Simulation summary

* monoclinic ordered Sb<sub>2</sub>S<sub>1.5</sub>Te<sub>1.5</sub> [C2/m]: PBE+D3(BJ) frequency of the lowest Γ-point optical mode (negative values denote imaginary frequencies) -31.75 1/cm
* Cd2Hg6SeSTe6 [R3m]: DFT (LDA) (remark: doubtful: it includes the strain energy of another functional's geometry) formation enthalpy -0.21 eV/atom
* In4Se3S [P3m1]: HSE06@PBE calculated energy band gap 1.16 eV
* smithsonite (ZnCO<sub>3</sub>) [R-3c], -1.2% [0001] uniaxial strain: DFT-PBEsol (remark: without LO-TO splitting) top zone-centre optical mode 1407 1/cm [observed: unstrained ZnCO3 (R-3c): highest zone-centre phonon 1408 cm⁻¹ (powder, Raman)]
* rhombohedral Al<sub>3</sub>In<sub>2</sub>Sc<sub>2</sub>N<sub>7</sub> [R3m], -1% (0001) biaxial strain: DFT-PBEsol hole conductivity effective mass (directional harmonic mean) 0.629 m0, E<sub>strained</sub> − E<sub>unstrained</sub> 3.570 meV atom⁻¹, ⟨σ<sub>∥</sub>⟩ (tension positive) -5.379 GPa
* Pb2CGe [P-4m2], +0.75% shear strain between [001] and [100]: DFT-PBE D(E) averaged from about 0.2 eV below to about 0.2 eV above E<sub>F</sub> 0.336 states/eV per atom, E<sub>strained</sub> − E<sub>unstrained</sub> 0.113 meV atom⁻¹, shear stress τ 0.187 GPa
* orthorhombic CuLi<sub>2</sub>O<sub>2</sub> [Immm]: PET-OMat-S (machine-learned potential) frequency of the lowest Γ-point optical mode (negative values denote imaginary frequencies) 230.6 1/cm
* GaAlNAs [P3m1], +1.2% uniaxial strain along [11-20]: DFT-PBEsol D(E) averaged from about 0.2 eV below to about 0.2 eV above E<sub>F</sub> 0.097 states/eV per atom, E<sub>strained</sub> − E<sub>unstrained</sub> 0.736 meV atom⁻¹, longitudinal stress in uniaxial tension (+) or compression (−) 1.394 GPa
* trigonal AlScCu<sub>2</sub>O<sub>4</sub> [P-3m1]: DFT-r2SCAN m<sub>e</sub>* 0.61 m0
* WTiSi2 [Pmm2]: WC calculated energy band gap 0.00 eV
* tetragonal TaSbS<sub>8</sub> [P422]: DFT-PBEsol (remark: doubtful: it includes the strain energy of another functional's geometry) formation enthalpy -0.32 eV/atom
* rhombohedral GaYN<sub>2</sub> [R-3m], cell parameters taken from YInN<sub>2</sub>: DFT-PBEsol frequency of the lowest Γ-point optical mode (negative values denote imaginary frequencies) -71.80 1/cm
* tetragonal InYN<sub>2</sub> [I4<sub>1</sub>/amd]: MACE-MPA-0+D3(BJ) (machine-learned potential) frequency of the lowest Γ-point optical mode (negative values denote imaginary frequencies) 113.1 1/cm
* CuAu-ordered GaP<sub>0.5</sub>As<sub>0.5</sub> [P-4m2]: DFT-PBE calculated smallest direct gap 0.804 eV [observed: GaP0.5As0.5 (alloy, F-43m): smallest direct gap 2.04 eV (polycrystal, 1e+17 carriers per cm³, 300 K, electroreflectance)]
* cubic Ta [Fm-3m]: DFT-PBEsol D(E) averaged from about 0.2 eV below to about 0.2 eV above E<sub>F</sub> 1.238 states/eV per atom, Fermi velocity averaged over the Fermi surface 5.530 10⁵ m/s
* orthorhombic CdNa [Pmmn]: revPBE calculated energy band gap 0.00 eV